Computed values

Within PBE0, SiSn (P63mc) (+0.75% biaxial strain in the (0001) plane) is found to have a theoretical minimum direct band gap of 1.373 eV.
Al2InAs3 (P3m1) (on the lattice of GaAl2As3) was studied in DFT (LDA), where its theoretical minimum direct band gap equals 1.330 eV.
In the lab, unstrained BaF2 (Fm-3m) shows a smallest direct gap of 11.0 eV (far-UV reflectance). Within B3LYP, frankdicksonite (barium fluoride) (-3% biaxial strain in the (111) plane) is found to have a theoretical minimum direct band gap of 9.359 eV.
cubic potassium bismuthide was studied in HSE06@PBE, where its theoretical minimum direct band gap equals 0.722 eV.